compound, symmetry, theory, atomic volume [A^3/atom], experiment
tetragonal Hg₆Cs₂S₇, #102, optB88-vdW, 28.3, "volume = 27.62 Å³/atom (215 K, diffraction)"